Calculated properties

Li2CO3 (space group No. 12) by HSE06@PBE -> calculated smallest direct gap 6.643 eV [experimental value: Li2CO3 (C2/c): optical gap = 7.5 eV (roughly, between 7.1 and 7.6 eV by the onset's assumed shape, at 295 K, by reflection electron energy loss spectroscopy)]
TiRuSi4 (space group No. 166) by PET-OMat-S (machine-learned potential) -> lowest optical phonon at the zone centre (negative if imaginary) 139.5 cm⁻¹
MgO, +3% biaxial strain in the (001) plane, other dimensions held by RPBE+D3 -> hole mass (harmonic mean over directions) 0.897 m_e
ordered Ge0.75Si0.25 (space group No. 160), -3% biaxial strain in the (10-10) plane by PBE -> volume 22.0 Å³ per atom
ordered W0.5Mo0.5Si2 (space group No. 12), +1% uniaxial strain along [100] by PET-OMat-S (machine-learned potential) -> energy relative to the unstrained cell 1.719 meV/atom, uniaxial stress, positive in tension 4.010 GPa
willemite-II Si3N4, at 4 GPa by PBEsol (remark: without LO-TO splitting) -> highest zone-center phonon frequency 939 cm⁻¹ [experimental value: Si3N4 (P63/m) at ambient pressure: highest zone-centre phonon = 1047 cm⁻¹ (Raman)]
V2WHfO8 (space group No. 65), no spin by PBE -> volume 11.1 Å³ per atom
AlB2Sb3 (space group No. 156) by PBE+D3(BJ) -> volume 19.5 Å³ per atom